Simulation summary

We ran PBEsol on a neutral C-on-N antisite in CsNC in Amm2 (36-atom cell) and found that its net spin magnetic moment per cell is 1 μB and its maximum local spin moment is 0.155 μB. When Ga4TeSeS2 in P3m1, #156 is calculated with PBE+D3(BJ), the unit-cell edge length a is 3.774 Å and the c-axis length is 15.84 Å. When the (110) surface of zinc-blende SiSn (10.7-Å-thick slab passivated with hydrogen) is calculated with RPBE, the CBM depth below vacuum is 3.31 eV. When the (001) surface of sanmartinite (ZnWO4) (slab thickness = 7.5 Å) is calculated with HSE06@PBE, the CBM depth below vacuum is 4.27 eV. We ran PBE on the (110) surface of Ta3Mo3N4 in P4mm, #99 (slab thickness = 6.5 Å) and found that its density of states within about 0.2 eV of the Fermi energy is 0.592 states/eV per atom. We ran r2SCAN on the (110) surface of Ba2YNbO6 in Fm-3m (9.0 Å film) and found that its ionization potential (IP) is 5.50 eV. When the (010) surface of MnP-type PtSi (slab thickness = 3.6 Å) is calculated with PBEsol, the workfunction is 5.02 eV. Measurements on PtSi (Pnma) find a work function of 4.97 eV. When InGaAl2O6 in Cm, #8 is calculated with MS2 (remark: doubtful: it includes the strain energy of another functional's geometry), the energy of mixing ΔE_mix (reference states: GaAlO3 and InAlO3, both in space group C2/m) is 56.77 meV/atom. When a neutral P vacancy (site 2 of 2) in LaYP2O8 in I-4m2 (36-atom cell, from the pure elements) is calculated with RPBE (remark: doubtful: it includes the strain energy of another functional's geometry), the energy of formation is 15.28 eV. When bismuth replacing tellurium in 1T-IrTe2 (sublattice concentration 1/18) is calculated with PBE+D3(BJ), the unit-cell edge length a is 3.910 Å, the c-axis length is 5.398 Å, the average distance from the impurity site to the 3 nearest atoms is 2.742 Å and the relative change in mean atomic volume is 0.359 %. We ran PBE on Ti substituting for Sc in ScNi2 in Fd-3m (1 in 8) and found that its density of states within about 0.4 eV of the Fermi energy is 0.911 states/eV per atom. We ran revPBE on a neutral scandium-site vacancy (site 3 of 3) in Sc6InN7 in Immm, #71 (pure-element reservoirs, 28-atom supercell) (remark: doubtful: it includes the strain energy of another functional's geometry) and found that its energy of formation is 8.99 eV. We ran PBEsol+D3 on CsRbS3 in Cmc21, #36 and found that its electron effective mass is 0.59 m_0. We ran r2SCAN on LaRu3B2 in P6/mmm, #191 and found that its computed Eg is 0.00 eV. When the (010) surface of orthorhombic InS in Pnnm, #58 (slab thickness = 5.3 Å) is calculated with PBEsol, the workfunction is 4.55 eV. We ran SevenNet-0 (machine-learned potential) on fluorine replacing oxygen (next to 1 Hf and 2 Ti) in Hf3Ti3N4O6 in Amm2, #38 (sublattice concentration 1/18) and found that its ΔE_sub is -0.23 eV. We ran LDA on phosphorus replacing sulfur (site 1 of 5) in Zn8S5Se3 in P3m1, #156 (6.67% P doping) and found that its computed largest spacing between adjacent energy levels near the Fermi level is 1.198 eV and its computed energy gap between occupied and unoccupied states is 0.000 eV. When a neutral selenium-site vacancy (site 1 of 3) in a sheet of Sb4SSe5 (20-atom supercell) is calculated with PBE, the workfunction is 4.72 eV. When the (100) surface of PdNiGeSi in Pmn21, #31 (slab thickness = 5.2 Å) is calculated with PBE, the nearest-neighbor distance averaged over all atoms is 2.336 Å, the slab thickness between the outermost nuclei is 3.448 Å and the minimum nearest-neighbour distance is 2.264 Å. When the (110) surface of Au2PbP2 in Cmcm, #63 (slab thickness = 12.7 Å) is calculated with r2SCAN (remark: doubtful), the density of states within about 0.2 eV of the Fermi energy is 0.288 states/eV per atom. We ran PW91 on SnGe2SeTe2 in P3m1, #156 and found that its hole effective mass (harmonic mean over directions) is 0.205 m_0. When alpha-Si3N4 in P31c, #159 is calculated with PW91, the computed largest spacing between adjacent energy levels near the Fermi level is 4.666 eV and the computed energy gap between occupied and unoccupied states is 4.666 eV. Experiment gives Si3N4 (P31c) an optical gap of 5.6 eV (powder, diffuse reflectance edge). When the (11-20) surface of LiGeSi in R3m, #160 (slab thickness = 11.6 Å) is calculated with PBEsol+D3(BJ)+SOC, the density of states within about 0.2 eV of the Fermi energy is 0.326 states/eV per atom. We ran PBEsol on the (10-10) surface of TiTaC2 in R-3m, #166 (slab thickness = 4.5 Å) and found that its density of states within about 0.2 eV of the Fermi energy is 0.716 states/eV per atom.